Calculations on trigonal ordered InTe0.25Se0.5S0.25 (space group P3m1) with PBE+D3(BJ) (remark: without LO-TO splitting) yield a highest phonon wavenumber at q = 0 (without LO–TO splitting) of 244 1/cm. Calculations on WC-type NbN ([1-100], [11-20] shear strain component = +3.6%) with PET-OMat-S (machine-learned potential) yield an energy relative to the unstrained structure of 8.575 meV/atom and a τ of 7.016 GPa. With PET-OMat-S (machine-learned potential), we obtain for CaCdZnS3 (space group P3m1) (+2% biaxial strain in the (0001) plane) an energy relative to the unstrained structure of 4.955 meV/atom and an average in-plane normal stress (+ tensile, − compressive) of 1.507 GPa. Calculations on CuPt-ordered InGaP2 (space group R3m) (on the lattice of InAlP2) with DFT (PBEsol) yield a hole conductivity effective mass (directional harmonic mean) of 0.156 m_e. Calculations on CsCl-type LiAg (space group Pm-3m) with DFT (PBEsol) yield a compression modulus of 50 GPa. Calculations on InBNAs (space group R3m) (on the lattice of GaBNAs) with PET-MAD-S 1.6 (machine-learned potential) (remark: without LO-TO splitting) yield a highest phonon wavenumber at q = 0 (without LO–TO splitting) of 1075 1/cm. With DFT (PBE), we obtain for trigonal PbZnO2 (space group P3m1) (at p = 0.5 GPa) a mean atomic volume of 16.6 Å³/atom. Calculations on monoclinic AlB7N8 (space group Cm) with PBE+D3(BJ) yield a minimum first-shell distance around N of 1.392 Å and a maximum first-shell N–neighbour separation r_max of 1.514 Å. With DFT-LDA, we obtain for orthorhombic RuNi (space group Cmmm) a density of states within about 0.2 eV of the Fermi energy of 1.708 states/eV per atom and a Fermi-surface average of v_F of 2.879 10⁵ m/s. In experiments on KTaO3 (Pm-3m), the volume is 12.69 Å³/atom (298 K, diffraction). With PET-OMAD-S (machine-learned potential), we obtain for cubic KTaO3 a mean atomic volume of 12.7 Å³/atom. With DFT (PBEsol), we obtain for cubic LaAl6 (space group Pm-3m) a minimum optical phonon frequency ω_min at the Γ point (imaginary modes negative) of -100.0 1/cm. With DFT-LDA, we obtain for trigonal ordered SnS1.5Se0.5 (space group P3m1) ((11-20) in-plane biaxial strain of +3%) a calculated E_g (direct) of 0.819 eV. With mBJ, we obtain for θ-Al2O3 (space group C2/m) (-1% axial strain in the [001] direction) an electron effective mass m* of 0.43 m_e. Calculations on rhombohedral ordered Ga0.25Al0.75P0.75As0.25 (space group R3m) with DFT (PBEsol) yield an electron effective mass m* of 0.33 m_e. With DFT (PBEsol), we obtain for orthorhombic NbTiV2Si4 (space group Pmmm) ((010) in-plane biaxial strain of -2%) (remark: doubtful) an energy relative to the unstrained structure of 12.30 meV/atom. With DFT-LDA, we obtain for tetragonal Sr2MnO4 (space group I4/mmm) ([100], [001] shear strain component = +1.12%) (remark: doubtful) a hole conductivity effective mass (directional harmonic mean) of 2.928 m_e.